r²SCAN+rVV10 gives rhombohedral Cs4CaBr6 (space group R-3c) a nearest neighbours (Ca–Br) of 2.91 Å and a nearest neighbours (Cs–Br) of 3.53 Å.
DFT (r2SCAN) predicts that orthorhombic RaGeN2 (space group Cmce) has a field gradient Vzz (Ra) of 36.8 ×10²¹ V/m², a field gradient's asymmetry (Ra) of 0.84, a field gradient Vzz (Ge) of 4.16 ×10²¹ V/m², a field gradient's asymmetry (Ge) of 0.18, a quadrupole coupling size (Ge) of 19.7 MHz and a highest NQR line (Ge) of 3.28 MHz.
DFT (r2SCAN) gives Ni3Cu4Zn2 (space group C2/m) a volume of 11.4 Å³ per atom.
DFT (r2SCAN) predicts that orthorhombic CaMg3Ag (space group Cmmm) has a width of hyperbolic range of 0.00 eV and a mean interband ε2 from 800 to 2500 nm of 38.
r²SCAN+rVV10 shifted to the HSE06 gap gives monoclinic Tl5AcS4 (space group C2/m) a refractive index at long wavelengths of 2.97, an electronic permittivity of 8.83, a refractive index at 589 nm of 3.74, a birefringence at long wavelengths of 0.112, a birefringence at 589 nm of 0.369 and an onset of direct absorption at 1 per μm of 1.92 eV.
hybrid DFT (HSE06) predicts that Li2PbTa2O7 (space group I4/mmm) has a computed least direct gap of 4.38 eV, a computed band gap with spin-orbit coupling of 3.48 eV and a computed least direct gap with spin-orbit coupling of 4.32 eV.
DFT (r2SCAN) predicts that orthorhombic YMn2Al (space group Pmc21) has a nearest neighbours (Mn–Mn) of 2.49 Å, a nearest neighbours (Mn–Al) of 2.64 Å and a nearest neighbours (Y–Mn) of 2.93 Å.
DFT (r2SCAN) gives CaSc5Zn6 (space group Immm) a plasma frequency of 3.65 eV, a rms Fermi velocity of 3.92 ×10⁵ m/s, a resistivity times mean free path of 15.4 ×10⁻¹⁶ Ω m², a lowest plasma frequency of 2.73 eV, a highest plasma frequency of 4.03 eV and a resistivity times mean free path along best axis of 12.8 ×10⁻¹⁶ Ω m².
DFT (r2SCAN) gives trigonal Pt3AgAu2 (space group P-3m1) a resistivity times mean free path along worst axis of 16.1 ×10⁻¹⁶ Ω m².
r²SCAN+rVV10 gives orthorhombic UBr2Cl (space group Cmcm) a mean Bader basin volume (U) of 21.3 Å³, a mean Bader basin volume (Br) of 32.3 Å³ and a mean Bader basin volume (Cl) of 29.5 Å³.
DFT (r2SCAN) predicts that hexagonal NaRh6Si4 (space group P-6m2) has a permittivity at 633 nm (ε1) of 3.5 and a permittivity at 633 nm (ε2) of 19.
hybrid DFT (HSE06) gives monoclinic NiInS2 (space group Cc) a computed least direct gap of 0.24 eV.
r²SCAN+rVV10 predicts that orthorhombic Ba4BiSbO (space group Cmcm) has an elastic constant (C11) of 74.6 GPa, an elastic constant (C12) of 22.4 GPa, an elastic constant (C13) of 21.8 GPa, an elastic constant (C22) of 55.4 GPa, an elastic constant (C23) of 21.0 GPa and an elastic constant (C33) of 74.4 GPa.
r²SCAN+U+rVV10 gives RbCdVBr6 (space group C2) an electron mass (along b) of 15 m_e and an electron mass (at 16° from the normal to the bc plane) of 21 m_e.
r²SCAN+U+rVV10 predicts that monoclinic Rb2CoI4 (space group P21/m) has a volume of 42.1 Å³ per atom. In experiments on it, the volume is 43.51 Å³/atom (diffraction).
DFT (r2SCAN) gives tetragonal MoRh6Zn (space group P4/mmm) an absorption of a small sphere in water (400 to 700 nm) of 6.5 μm²/μm³ and an absorption of a small sphere in water (700 to 1350 nm) of 2.4 μm²/μm³.